DFT results

PW91 gives the (001) facet of SeS [P4/mmm, tetragonal] (16.5-Å-thick slab) a work function of 5.50 eV. LDA gives the (010) facet of Sn2Ni3Ag2 [Cm, monoclinic] (8.0-Å-thick slab) a work function of 4.78 eV. LDA gives a sheet of NbWN2I2 [Cm] (2 layers) (remark: doubtful) a work function of 3.62 eV. PBEsol gives a film, in (001) orientation, of In (film thickness ~12 Å) a work function of 3.85 eV. LDA gives the (100) surface of YB4 [P4/mbm] (14.0 Å film) a work function of 3.99 eV. As measured, YB4 (phase not stated) has a work function of 3.2 eV (1530 to 1890 K, Richardson value, powder cathode on Ta after conditioning, thermionic emission). PBE gives the (001) facet of NbPS [Immm, orthorhombic] (6.0-Å-thick slab) a work function of 5.06 eV. PBE gives the (100) surface of Ga3N2As [I-4m2] (7.0 Å film) a work function of 4.03 eV. r2SCAN predicts that the (11-20) facet of Ni2PtSi6 [P-3m1, trigonal] (7.9-Å-thick slab) has a work function of 4.74 eV. PBE gives a film, in (001) orientation, of AgLi (around 9 angstroms thick, outermost silver swapped out for cadmium) a work function of 3.36 eV. r2SCAN predicts that the (101) surface of Th3Si2 [P4/mbm] (7.3 Å film) has a work function of 3.17 eV. LDA predicts that the (001) facet of CdSb4 [P21/c, monoclinic] (13.6-Å-thick slab) has a work function of 4.72 eV. PW91 gives the (100) facet of CoSc3C4 [Immm, orthorhombic] (3.4-Å-thick slab) a work function of 2.03 eV. r2SCAN+SOC gives the (11-20) facet of W2TaN3 [P-6m2, hexagonal] (8.7-Å-thick slab) a work function of 4.54 eV. PBE predicts that the (0001) facet of Zr3N2 [R-3c, rhombohedral] (7.8-Å-thick slab) has a work function of 3.99 eV. PBE gives the (100) facet of ordered W0.5Mo0.5InAs [C2/m, monoclinic] (18.7-Å-thick slab) a work function of 4.02 eV. PBEsol predicts that the (10-10) facet of PdTiGe [P-62m, hexagonal] (7.6-Å-thick slab) has a work function of 4.35 eV. PBE gives the (001) facet of PdNbSi [Pnma, orthorhombic] (14.8-Å-thick slab) a work function of 4.24 eV. PBE+D3(BJ) predicts that the (11-20) surface of SiC3 [R3m] (8.5 Å film) has a work function of 4.81 eV. PBEsol gives the (11-20) facet of delta-WN (8.5-Å-thick slab) a work function of 4.54 eV. In the lab, WN (phase not stated) shows a work function of 5 eV (capacitor top electrode material). r2SCAN gives bromine on the selenium site in a sheet of WTaS3Se (x_Br = 25%) (remark: doubtful) a work function of 5.46 eV. r2SCAN gives the (100) facet of WTaSi4 [C2/m, monoclinic] (16.0-Å-thick slab) a work function of 4.34 eV. r2SCAN+rVV10 predicts that the (001) facet of AlMoB MAB phase [Cmcm, orthorhombic] (7.7-Å-thick slab) has a work function of 4.50 eV. LDA predicts that a two-dimensional crystal of C [R-3m, rhombohedral] (4 layers thick) (remark: doubtful) has a work function of 4.50 eV. In the lab, C (graphene, P63/mmc) shows a work function of 4.6 eV (monolayer). PBEsol gives the (100) facet of Fe2SrO3 [Cmmm, orthorhombic] (7.7-Å-thick slab) a work function of 3.06 eV. r2SCAN+rVV10 gives the (110) facet of TaHfB2 [P4/mmm, tetragonal] (9.3-Å-thick slab) a work function of 5.10 eV. r2SCAN+rVV10 gives the (010) facet of WTi [Cmmm, orthorhombic] (11.3-Å-thick slab) a work function of 4.86 eV. LDA gives a two-dimensional crystal of CoPAs2Cl2 [C2, monoclinic] (2 layers thick) a work function of 4.86 eV. PBEsol predicts that the (100) surface of FePtPd2Ni2 [C2] (8.7 Å film) has a work function of 5.23 eV. PBE+rVV10L predicts that a (001) film of PtCu2Al2 (about 13 Å thick ({110} on the underlying tetragonal axes), with Ni for the outermost Cu) has a work function of 4.28 eV. LDA gives a (100) film of WP (about 11 Å thick, with Sb for the outermost P) a work function of 4.91 eV. r2SCAN predicts that the (100) facet of CoIrGeSi [P21, monoclinic] (9.2-Å-thick slab) has a work function of 4.63 eV. r2SCAN gives a sheet of 3R-TaS2 [R3m] (2 layers) a work function of 6.08 eV. In experiments on TaS2 (P63/mmc), the work function is 5.6 eV.